S (C2/m) was studied in LDA (remark: doubtful: the k-mesh, or the interpolation on it, may be too coarse), where its density of states within about 0.2 eV of the Fermi level equals 0.174 states/eV per atom.

the tantalum niobium phosphide TaNb2P3 (P-3m1) was studied in LDA (VWN), where its density of states within about 0.2 eV of the Fermi level equals 0.731 states/eV per atom.

Within r2SCAN, KVOTe (Pmm2) is found to have a density of states within about 0.2 eV of the Fermi level of 0.267 states/eV per atom, a mean Fermi velocity of 4.427 10⁵ m/s, a spin polarisation near the Fermi level of 68.42 % and a largest spin moment on one atom of 2.201 μB.

rock-salt TiN (Fm-3m) (+1.6% uniaxial strain along [001], other dimensions held) was studied in PBE, where its density of states within about 0.2 eV of the Fermi level equals 0.434 states/eV per atom, its mean Fermi velocity equals 6.890 10⁵ m/s, its energy relative to the unstrained cell equals 4.301 meV/atom and its uniaxial stress, positive in tension equals 8.622 GPa.

Within PBE, the Ti-Mo-Al compound TiMoAl4 (F222) is found to have a density of states within about 0.2 eV of the Fermi level of 0.939 states/eV per atom, a spin polarisation near the Fermi level of 4.34 % and a largest spin moment on one atom of 0.512 μB.

Within LDA, Ag3Au3Sn2 (R-3m) is found to have a density of states within about 0.2 eV of the Fermi level of 0.251 states/eV per atom.

the hafnium chromium nitride Hf4CrN5 (I4/m) (-3% biaxial strain in the (001) plane, other dimensions held) was studied in PBE, where its density of states within about 0.2 eV of the Fermi level equals 0.361 states/eV per atom, its spin polarisation near the Fermi level equals 16.06 % and its largest spin moment on one atom equals 2.588 μB.

Within PBEsol, a 2D slab of zirconium vanadium tungsten selenide Zr2VWSe8 (remark: not the ground state) is found to have a density of states within about 0.2 eV of the Fermi level of 0.574 states/eV per atom and a spin polarisation near the Fermi level of 34.49 %.

Within optB88-vdW, the gold gallium telluride AuGaTe2 (P3m1) is found to have a density of states within about 0.2 eV of the Fermi level of 0.349 states/eV per atom.

Within optB86b-vdW, the lutetium germanide LuGe2 (Cmmm) (-1% biaxial strain in the (100) plane) is found to have a density of states within about 0.2 eV of the Fermi level of 0.359 states/eV per atom.

W4Mo (R-3m) (+1% biaxial strain in the (0001) plane) was studied in PBEsol, where its density of states within about 0.2 eV of the Fermi level equals 0.461 states/eV per atom, its energy relative to the unstrained cell equals 5.103 meV/atom and its mean in-plane stress, positive in tension equals 5.187 GPa.

the Ni-Cu compound NiCu3 (C2/m) was studied in PBEsol, where its density of states within about 0.2 eV of the Fermi level equals 0.513 states/eV per atom and its mean Fermi velocity equals 5.074 10⁵ m/s.

B2 CdAg was studied in LDA, where its density of states within about 0.2 eV of the Fermi level equals 0.238 states/eV per atom and its mean Fermi velocity equals 15.76 10⁵ m/s.

the Sr-Pd-In compound Sr2Pd2In (C2/c) (+4.5% biaxial strain in the (100) plane) was studied in PBEsol, where its density of states within about 0.2 eV of the Fermi level equals 0.482 states/eV per atom, its energy relative to the unstrained cell equals 24.32 meV/atom and its mean in-plane stress, positive in tension equals 3.336 GPa.

Within LDA, cubic Pt3Al is found to have a density of states within about 0.2 eV of the Fermi level of 0.644 states/eV per atom and a mean Fermi velocity of 3.935 10⁵ m/s.

Within PBE, the magnesium ruthenium phosphide MgRuP2 (R3m) is found to have a density of states within about 0.2 eV of the Fermi level of 0.873 states/eV per atom and a mean Fermi velocity of 3.356 10⁵ m/s.

Within PBE, Ti3MoCN (Imm2) (+3% uniaxial strain along [010]) is found to have a density of states within about 0.2 eV of the Fermi level of 0.471 states/eV per atom, an energy relative to the unstrained cell of 10.75 meV/atom and a uniaxial stress, positive in tension of 8.650 GPa.

Within r2SCAN, the Hf-Zr-Mo compound HfZrMo4 (F-43m) is found to have a density of states within about 0.2 eV of the Fermi level of 0.497 states/eV per atom.

Within r2SCAN, β-FeB (Pnma) is found to have a density of states within about 0.2 eV of the Fermi level of 0.593 states/eV per atom, a spin polarisation near the Fermi level of -35.91 % and a largest spin moment on one atom of 1.958 μB. Measurements on it find an ordered moment of 1.1 μB (for Fe, 4 K, magnetisation).

Within PBEsol, the Ni-Cu-Al compound Ni3CuAl4 (P4/mmm) (+3% uniaxial strain along [001], other dimensions held) is found to have a density of states within about 0.2 eV of the Fermi level of 0.317 states/eV per atom, an energy relative to the unstrained cell of 7.347 meV/atom and a uniaxial stress, positive in tension of 6.152 GPa.

Within PBE, the tantalum nickel silicide TaNiSi (F-43m) is found to have a density of states within about 0.2 eV of the Fermi level of 0.743 states/eV per atom, a mean Fermi velocity of 3.737 10⁵ m/s, a shear modulus (Hill average) of 71.35 GPa, a Young's modulus (Hill average) of 189.9 GPa, an elastic constant C11 of 276.4 GPa and an elastic constant C12 of 142.0 GPa.

Within LDA, a 2D slab of NbSnSe2Te2 (+1.2% biaxial strain in its plane) is found to have a density of states within about 0.2 eV of the Fermi level of 0.430 states/eV per atom.

Within PBEsol, GaAlNSb (Pmm2) is found to have a density of states within about 0.2 eV of the Fermi level of 0.308 states/eV per atom and a mean Fermi velocity of 7.338 10⁵ m/s.

Within SCAN, the titanium sulfide TiS2 (P-3m1) (+2.25% uniaxial strain along [11-20]) (remark: doubtful) is found to have a density of states within about 0.2 eV of the Fermi level of 0.086 states/eV per atom.